Calculated properties

crystal, space group, system, functional, volume [Å³ per atom], lab value
CoPtPd2Si4, Pm, -1% uniaxial strain along [010], MACE-MPA-0 (machine-learned potential), 14, -
rutile HfO₂, -, -, DFT-PBE, 13, HfO2 (P21/c): volume = 11.53 Å³/atom (diffraction)